Simulation summary

ordered TiGe₀.₂₅Si₁.₇₅ (C2), +3% uniaxial strain along [001] by LDA (remark: doubtful: the average over energy may be far from the value at the Fermi level itself, and can even change the other way) => DOS within ~0.4 eV of EF 0.364 states/eV per atom
ordered Cd₀.₅Zn₀.₅O (P4mm) by optB86b-vdW (remark: doubtful) => DOS within ~0.4 eV of EF 0.134 states/eV per atom
barium monosulfide (BaS) (F4̄3m) by r2SCAN => energy difference ΔE vs. the rock salt (B1) structure 295.0 meV per atom
1T-TiSe2 (P-3m1), +1% biaxial strain in the (0001) plane by LDA (remark: doubtful: the average over energy may be far from the value at the Fermi level itself, and can even change the other way) => DOS within ~0.2 eV of EF 0.341 states/eV per atom
Rh2O3(II)-type diindium trioxide by PBEsol => energy relative to the Ia3̄ phase 39.03 meV per atom
Hf3ZrSe8, sheet, +6% uniaxial strain along a shortest lattice vector, other dimensions held by HSE03 => E_vac − E_CBM 4.87 eV
L10 CoPt (P4/mmm), spins alternating (110) planes by r2SCAN (remark: doubtful: it includes the strain energy of another functional's geometry) => energy difference ΔE relative to the calculation started from ferromagnetic (FM) order 512.6 meV per Co atom
CuAu-ordered AISe, +1.5% biaxial strain in the (110) plane by MACE-MPA-0+D3(BJ) (machine-learned potential) => volume 27.9 A^3/atom [expt.: unstrained AgInSe2 (I-42d): volume = 27.00 Å³/atom (diffraction)]
CaTiO3 (P4mm) by HSE06+D3(BJ)-ATM => calculated energy gap 3.77 eV [expt.: CaTiO3 (perovskite, Pnma): band gap = 3.56 eV]
SnPt₂S₆ (P3̄1m), +2% biaxial strain in the (0001) plane, other dimensions held by PBE+D3(BJ) => direction-averaged hole mass mh (harmonic mean) 0.825 m₀, E_strain 9.817 meV per atom, avg. in-plane stress (+ = tension) 3.846 GPa
Ga₄Al₂P₃As₃ (Cm), +2% uniaxial strain along [010] by PBE => calculated Eg^dir 0.845 eV
Li₂AgF₃ (C2/m) by PBE (remark: doubtful) => direction-averaged hole mass mh (harmonic mean) 5.715 m₀
Li₃PS₂Se₂ (Fmm2), -3% uniaxial strain along [001] by HSE06@PBE => calculated Eg^dir 2.630 eV
ordered Ga₀.₅Al₀.₅P (P3m1) by PBE => second-order elastic constant C33 171.4 GPa, second-order elastic constant C44 40.00 GPa, polycrystalline Poisson's ratio ν (Hill average) 0.247, hardness (Vickers, empirical estimate) 7.297 GPa, polycrystalline longitudinal sound velocity 6.766 km s⁻¹, isotropic aggregate VS 3.920 km s⁻¹
KLaTi₂O₆ (Amm2), +1.2% shear strain between [001] and [100] by PBEsol (remark: doubtful) => direction-averaged hole mass mh (harmonic mean) 1.254 m₀
PdNi2 (Immm), spins ferromagnetic by r2SCAN => total magnetic moment per atom 0.64 μ_B/atom